With r²SCAN, we obtain for lenaite (silver iron sulfide) a G-modulus of 16 GPa and an elastic modulus of 45 GPa.
Calculations on Gd2CoSi2 in No. 12 with r²SCAN yield a V/N of 19.3 Å³/atom. In the lab, Gd2CoSi2 (C2/m) shows a volume of 19.35 Å³/atom (diffraction).